Calculated properties

According to GGA-PBE, Ga2AlPAs2 [Imm2] (+1% biaxial strain in the (001) plane, other dimensions held) (remark: doubtful) has a static dielectric constant of 14.2. According to PBE+U, LiCrSi2O6 pyroxene [C2/c] has a cell volume per atom of 10.7 A^3/atom. Experimentally, it has a volume of 10.15 Å³/atom (335 K, diffraction). According to HSE, MgSb2TiS6 [R3] has a calculated E_gap of 1.35 eV. At the MACE-MPA-0 (machine-learned potential) level, Fe3Rh2Co3Ga2 [P4mm] shows a Hill-averaged shear modulus G_H of 88.20 GPa, a Young's modulus E in the Hill approximation of 229.5 GPa, a C11 of 270.9 GPa, a C12 of 150.0 GPa, a C13 of 157.5 GPa and a C33 of 257.0 GPa.